Simulation summary

| crystal | symmetry | system | theory | result | expt. |
|---|---|---|---|---|---|
| ThCdSbN | P4/nmm | - | hybrid DFT (HSE06) | calculated E_gap 0.85 eV | - |
| calomel (mercury(I) chloride) | - | - | HSE06+D3 | calculated minimum vertical gap between the valence and conduction bands 4.07 eV; crystal density 7.25 g/cm³; decomposition energy ΔEd (compound minus competing phases) -91 meV per atom | density = 7.166 g/cm³ (calomel, 299 K, X-ray diffraction) |
| palladium metaarsenate (PdAs2O6) | P-31m, no. 162 | - | DFT (r2SCAN) | atomic volume 10.6 Å³ per atom | - |
| SnTaS2 (tin tantalum sulfide) | P-6m2, no. 187 | - | DFT (r2SCAN) | magnetic moment per atom 0.00 μ_B/atom | - |
| YGe2 (yttrium germanide) | I4_1/amd, no. 141 | - | DFT (r2SCAN) | crystal density 5.96 g/cm³; decomposition energy ΔEd (compound minus competing phases) 125 meV per atom; total density of states (TDOS) at EF 0.35 per eV per atom | - |
| Li-Cd-Zn compound Li2Cd2Zn | R-3m, no. 166 | - | DFT (r2SCAN) | crystal density 5.90 g/cm³; decomposition energy ΔEd (compound minus competing phases) 25 meV per atom; E_coh 1.56 eV/atom; total density of states (TDOS) at EF 0.27 per eV per atom | - |
| AgLuS2 (silver lutetium sulfide) | P-3m1, no. 164 | - | DFT (r2SCAN) | atomic volume 20.7 Å³ per atom | - |
| AuSc2GeTe5 | P2/m, no. 10 | - | hybrid DFT (HSE06) | calculated E_gap 0.71 eV | - |
| NaCuTa2N4 (sodium copper tantalum nitride) | P-3m1, no. 164 | - | DFT (r2SCAN) | magnetic moment per atom 0.00 μ_B/atom | - |
| RaCaPb2F8 (radium calcium lead fluoride) | P4/mmm, no. 123 | - | r2SCAN, of the electrons alone, at long wavelengths | refractive index 1.653; birefringence 0.029 | - |
| selenium disulfide (SeS2) | P-3m1, no. 164 | - | r2SCAN, averaged at 300 K | average hole effective mass 0.56 m_e | - |
| ordered MnSe0.75S0.25 | P-6m2, no. 187 | - | r2SCAN+rVV10 | mh* along the heaviest direction 0.66 m_e; energy separation between the highest and second-highest valence bands at the VBM k-point 0.00 eV; minimum interband spacing to the next-higher band over near-edge electron states 0.05 eV; closest approach in energy of the top valence band to the next lower band around the VBM 0.00 eV | - |
| La-Rh-Ga compound LaRh3Ga2 | P6/mmm, no. 191 | - | r2SCAN+rVV10 | atomic volume 17.3 Å³ per atom | - |
| LaThB2N2 | Amm2, no. 38 | - | DFT (r2SCAN) | atomic volume 13.8 Å³ per atom | - |
| Pr-Mg-Au-Hg compound Pr2MgAu5Hg2 | R-3m, no. 166 | - | DFT (r2SCAN) | formation energy from the elements -0.59 eV/atom | - |
| CaAgVO4 | Cmcm | - | r2SCAN+rVV10 | atomic volume 13.7 Å³ per atom | CaAgVO4 (Pnma): volume = 13.83 Å³/atom (diffraction) |
| Mg-In compound MgIn2 | I4/mmm, no. 139 | - | DFT-PBEsol | magnetic moment per atom 0.00 μ_B/atom | - |
| sulvanite-type Cu3NbTe4 | - | temperature: 600, bands: hse06, doping: 21 | r2SCAN's bands fitted to HSE06's (with spin-orbit coupling) | bandgap of the input band structure (HSE06 with spin-orbit coupling, negative if the bands overlap) 1.40 eV | - |
| KNaO (potassium sodium oxide) | P4/nmm, no. 129 | - | r2SCAN+rVV10 | magnetic moment per atom 0.00 μ_B/atom | - |
| BaNi(O2)2 | Immm, no. 71 | - | r2SCAN+U+rVV10 | magnetic moment per atom 0.00 μ_B/atom | - |
| Ac2PtHg2Tl2In4 | P4/mmm | - | DFT (r2SCAN) | magnetic moment per atom 0.00 μ_B/atom | - |
| Sr2ThMn2As4 | R-3m | - | hybrid DFT (HSE06) | calculated E_gap 0.57 eV | - |
| Ca2PdH4 | I4/mmm | - | DFT-PBEsol | crystal density 3.76 g/cm³; total density of states (TDOS) at EF 0.17 per eV per atom | - |
| Ca2Ni(CN2)N | P4/mbm | - | r2SCAN+rVV10 | crystal density 3.38 g/cm³; decomposition energy ΔEd (compound minus competing phases) 271 meV per atom; E_coh 5.16 eV/atom; total density of states (TDOS) at EF 0.11 per eV per atom | - |